First-principles data

Li4B2O5 [Pca21]; r2SCAN+rVV10; bulk modulus B0: 40 GPa
V3S [P42/nbc]; r2SCAN meta-GGA; bulk modulus B0: 215 GPa
ScTiCo2 [Fm-3m]; r2SCAN meta-GGA; bulk modulus B0: 129 GPa
Zn5TeS4 [I-4m2]; r2SCAN meta-GGA; bulk modulus B0: 71 GPa
fcc Pd, without spin polarization; r2SCAN meta-GGA; bulk modulus B0: 186 GPa [observed: Pd (fcc, Fm-3m): bulk modulus 189 GPa (293 K, adiabatic)]
Y5Sb3 [P63/mcm]; r2SCAN meta-GGA; bulk modulus B0: 70 GPa
YRuB2 [Pnma]; r2SCAN meta-GGA; bulk modulus B0: 191 GPa
V5Cr4Ru [P4/mmm], without spin polarization; r2SCAN meta-GGA; bulk modulus B0: 246 GPa
NbNi4As2 [P42/mnm]; r2SCAN meta-GGA; bulk modulus B0: 202 GPa
Hf3GeC2 [P63/mmc]; r2SCAN meta-GGA; bulk modulus B0: 185 GPa
Ag3Ni4ScO12 [Im-3]; r2SCAN meta-GGA; bulk modulus B0: 218 GPa
MgAl2Se2S2 [R-3m]; r2SCAN meta-GGA; bulk modulus B0: 27 GPa
AgZn2AlS4 [I-4]; r2SCAN meta-GGA; bulk modulus B0: 76 GPa
Nb5S4 [I4/m]; r2SCAN meta-GGA; bulk modulus B0: 143 GPa
delafossite AgScO2 [R-3m]; r2SCAN+rVV10; bulk modulus B0: 141 GPa
CoRh [P4/mmm]; r2SCAN meta-GGA; bulk modulus B0: 224 GPa
Mo2C [Pbcn]; r2SCAN meta-GGA; bulk modulus B0: 308 GPa [observed: bulk modulus 307 GPa (by high-pressure x-ray diffraction)]
Y4Ga2O9 [P21/c]; r2SCAN meta-GGA; bulk modulus B0: 135 GPa
h-YMnO3 [P63cm]; DFT (PBEsol); bulk modulus B0: 165 GPa
TlAuS2 [P4/mbm]; r2SCAN meta-GGA; bulk modulus B0: 33 GPa
Cd2SnGeP4 [I-4]; r2SCAN+rVV10; bulk modulus B0: 72 GPa
Co8H [R-3m]; r2SCAN meta-GGA; bulk modulus B0: 205 GPa
elpasolite Rb2NaYF6; r2SCAN meta-GGA; bulk modulus B0: 41 GPa
Cs2AgNbS4 [Fddd]; r2SCAN+rVV10; bulk modulus B0: 19 GPa
BaGa(BO3)F2 [P63/m]; r2SCAN meta-GGA; bulk modulus B0: 78 GPa
SrSc2O [R-3m]; r2SCAN meta-GGA; bulk modulus B0: 55 GPa
K2Si4O9 wadeite; r2SCAN meta-GGA; bulk modulus B0: 101 GPa
BiMg2FeO6 [R3]; r2SCAN meta-GGA; bulk modulus B0: 160 GPa
NiAs-type CuSn; r2SCAN meta-GGA; bulk modulus B0: 90 GPa
PdTl2 [I4/mcm]; r2SCAN meta-GGA; bulk modulus B0: 66 GPa
Fe3Pt4Cu [P4/mmm]; r2SCAN meta-GGA; bulk modulus B0: 216 GPa
Hf2ZrN4 [Cmcm]; r2SCAN meta-GGA; bulk modulus B0: 246 GPa